Computed values

DFT-r2SCAN gives Ru3Sn7 (space group Im-3m) a V/N of 20.8 Å³/atom. When it is measured, the volume is 20.46 Å³/atom (293 K, diffraction).

r2SCAN+D3 predicts that KVO3 (space group Pbcm) has a formation energy per atom of -2.55 eV per atom. As measured, it has a formation enthalpy of -1170 kJ/mol (orthorhombic).

revPBE+D3 predicts that K2Au2SnS4 (space group P-1) has a cell length a of 7.164 Å, a unit-cell parameter b of 8.101 Å, a unit-cell edge length c of 9.113 Å, a lattice angle α of 71.89 deg, an interaxial angle β of 82.02 deg and an interaxial angle gamma of 69.34 deg.

revPBE predicts that WCl6 (space group R-3) (remark: it relaxed far from the starting structure) has a theoretical smallest direct band-gap energy E_g,dir of 2.07 eV.

PBE0 gives TmPO4 (space group I41/amd) a cell length a of 6.821 Å and a unit-cell edge length c of 5.940 Å. As measured, TmPO4 (I41/amd) has a = 6.83, c = 5.98 Å (xenotime, single crystal, single-crystal X-ray diffraction).

DFT (LDA) gives hexagonal Laves phase ScOs2 a formation energy per atom of -0.37 eV per atom.

DFT (LDA) predicts that rock-salt RbF (space group Fm-3m) has a cell length a of 5.464 Å. In the lab, RbF (Fm-3m) shows a = 5.64 Å (cF8).

BLYP predicts that AgIO3 (space group Pca21) has a formation energy per atom of -0.23 eV per atom. Measurements on it find a formation enthalpy of -171.1 kJ/mol (298 K).